| compound | space group | system | theory | remark | result | observed |
|---|---|---|---|---|---|---|
| alpha-BaZn2As2 | Pnma | - | r2SCAN | - | formation enthalpy -0.8 eV atom⁻¹ | - |
| ordered CdTe0.2S0.8 | #119 | - | Boltzmann equation in r²SCAN | - | κl,avg (300 K, phonon BTE, r2SCAN) 4.40 W m-1 K-1; minimum over directions of the lattice thermal conductivity κl at 300 K from r2SCAN Boltzmann transport 3.09 W m-1 K-1; κL anisotropy (max/min) at 300 K from the r²SCAN phonon BTE 1.64; average relative linewidth ⟨Γ/ω⟩ at 300 K from the r2SCAN phonon Boltzmann equation 1.27 %; relative coherence contribution to the lattice thermal conductivity at 300 K (BTE, r2SCAN) 2.36 % | - |
| BaCrTeO6 | C2 | - | Boltzmann equation in the hybrid HSE06 | without scattering by spins | κL,max/κL,min at 300 K (HSE06, BTE) 1.68; lowest directional lattice thermal conductivity at 300 K from the Boltzmann transport equation with HSE06 2.07 W m-1 K-1; Tr(κph)/3 at 300 K at the HSE06 level 3.01 W m-1 K-1 | - |
| ordered CuIn0.5Ga0.5Te0.5S1.5 | #1 | temperature: 600, bands: hse06, carriers: holes, doping: 19 | strained cells' stresses (r²SCAN) | - | input longitudinal modulus for the AMSET calculation 107 GPa | - |
| orthorhombic lithium gallium diselenide | - | temperature: 300 | PBEsol | - | lattice thermal conductivity κl parallel to c at T = 300 K from Boltzmann transport calculations with the PBEsol functional 5.69 W m-1 K-1 | - |
| ScZr2N3 | #71 | - | isotropic Eliashberg theory in r²SCAN | - | isotropic Migdal–Eliashberg critical temperature 3.5 K | - |
| DyAlCO | #166 | - | HSE06, on the structure from r²SCAN+rVV10, of the electrons alone, at long wavelengths | - | n (HSE06) 2.662; HSE06 birefringence 0.390 | - |
| GdMgIn | P-62m | - | r2SCAN | - | calculated E_gap 0.0 eV | - |
| monoclinic hafnium(IV) oxide | #14 | - | r2SCAN | - | bulk elastic modulus 207 GPa | bulk modulus = 195 GPa (X-ray diffraction under pressure) |
| KGdS4 | #125 | - | r2SCAN | - | bulk elastic modulus 44 GPa | - |
| Ca2AgSi3 | #69 | - | phonons alone in r²SCAN, at 300 K | - | r2SCAN electron mean free path at 300 K, including any spin-orbit correction 14.8 nm; phonon contribution to the electrical resistivity at 300 K at the r2SCAN level, with any spin-orbit coupling (SOC) correction included 46.50 uOhm cm | - |
| Ca2HoZn3 | #123 | - | r2SCAN | - | volume 23 Å^3/atom | - |
| TbCuO2 | #166 | - | Boltzmann equation in r²SCAN | - | relative coherence contribution to the lattice thermal conductivity at 300 K (BTE, r2SCAN) 0.69 %; κL anisotropy (max/min) at 300 K from the r²SCAN phonon BTE 1.04; lattice thermal conductivity along the least conductive direction at 300 K (r2SCAN) 15.7 W m-1 K-1; average relative linewidth ⟨Γ/ω⟩ at 300 K from the r2SCAN phonon Boltzmann equation 2.05 %; κl,avg (300 K, phonon BTE, r2SCAN) 15.91 W m-1 K-1 | - |
| TiMoN2 | #166 | - | r2SCAN | - | ρ 7.32 g/cm3; formation energy with respect to competing phases 159 meV per atom; energy of cohesion 6.06 eV atom⁻¹; DOS at the Fermi level 0.50 per eV per atom | - |
| Ba4Sn9Bi3 | #160 | - | r²SCAN+rVV10 | - | width of the energy window where the principal components of Re ε differ in sign 0.00 eV; CIE 1976 a,b chroma 2; CIELAB lightness 83; a* 2; CIELAB b* 1; minimum plasma frequency over polarization directions 2.48 eV | - |
| PtAg4 | #166 | - | r2SCAN | - | total magnetic moment per atom 0.0 μ_B/atom | - |
| NbRuSb half-Heusler | - | - | r2SCAN | - | volume 19 Å^3/atom | - |
| Y3Pd2Zn9 | #71 | - | r2SCAN | - | volume 17 Å^3/atom | - |
| high-temperature monoclinic bismuth orthophosphate | - | - | r²SCAN+rVV10 | - | total magnetic moment per atom 0.0 μ_B/atom | - |
| ScSbTe | #62 | gap: HSE06, wavelength: 589, thickness: 500 | r2SCAN | - | calculated Kane energy EP of the lowest direct interband transition 1.44 eV | - |
| double perovskite strontium copper tellurate | - | bands: r2scan | constrained RPA (on r²SCAN's bands without spin) | - | Hubbard parameter U of the frontier d bands in the constrained random-phase approximation 2.3 eV; correlation strength U/W of the frontier d bands from constrained RPA 3.43; ion-to-ion electron-transfer cost over the orbitals' spread due to hopping 3.49 | - |
| K3B6O10Cl (KBOC) | #160 | - | r²SCANh | - | calculated E_gap 6.9 eV | - |
| Ce2Ni3ZnSi4 | P-4m2 | - | r2SCAN | - | bulk elastic modulus 102 GPa | - |
| Cu2HgSiSe3S | Cm | - | an optimally tuned hybrid (PBE-based) | - | short-range HFX fraction αSR (tuned) 27.3 %; spread Ω of the Wannier function used in the optimal tuning 0.66 Å² | - |
| Y6WO12 | #148 | - | Boltzmann equation in r²SCAN | - | r2SCAN coherence fraction κC/(κP + κC) at 300 K 11.9 %; κL anisotropy (max/min) at 300 K from the r²SCAN phonon BTE 1.33; minimum over directions of the lattice thermal conductivity κl at 300 K from r2SCAN Boltzmann transport 4.06 W m-1 K-1; mean relative phonon linewidth at 300 K (r2SCAN) 2.5 %; κl,avg (300 K, phonon BTE, r2SCAN) 4.51 W m-1 K-1 | - |
| K2Si4O9 | P-1 | - | r2SCAN | - | ρ 2.35 g/cm3; formation energy with respect to competing phases -4 meV per atom; energy of cohesion 5.92 eV atom⁻¹ | K2Si4O9 (amorphous): density = 2.387 g/cm³ |
| MgMn2As2 | #164 | - | r2SCAN | - | volume 19 Å^3/atom | - |
| orthorhombic ZnSnN2 | Pna21 | - | Boltzmann equation in r²SCAN | - | relative coherence contribution to the lattice thermal conductivity at 300 K (BTE, r2SCAN) 0.49 %; κL anisotropy (max/min) at 300 K from the r²SCAN phonon BTE 1.06; minimum over directions of the lattice thermal conductivity κl at 300 K from r2SCAN Boltzmann transport 44.19 W m-1 K-1; average relative linewidth ⟨Γ/ω⟩ at 300 K from the r2SCAN phonon Boltzmann equation 0.41 %; r2SCAN direction-averaged lattice thermal conductivity κL at 300 K 45.38 W m-1 K-1 | - |
| Hf2InN | #194 | - | r2SCAN | - | formation enthalpy -1.2 eV atom⁻¹ | - |
| Pr2Ga2I | #194 | - | rev-vdW-DF2 | - | volume 27 Å^3/atom | - |
| CaGd2Te4 | P2/m | - | r²SCAN+rVV10 | without scattering by spins | r2SCAN phonon thermal conductivity in the a direction at 300 K from Boltzmann transport theory 3.11 W m-1 K-1; b-axis lattice thermal conductivity at 300 K from the Boltzmann transport equation with r2SCAN 4.05 W m-1 K-1; c-axis lattice thermal conductivity at 300 K from the Boltzmann transport equation with r2SCAN 2.44 W m-1 K-1; average lattice thermal conductivity κL at 300 K without isotope scattering (Boltzmann transport equation, r2SCAN) 3.15 W m-1 K-1; lattice thermal conductivity along the most conductive direction at 300 K (BTE, r2SCAN) 4.05 W m-1 K-1 | - |
| Hg2ZnSe3 | #44 | - | r2SCAN | - | bulk elastic modulus 54 GPa | - |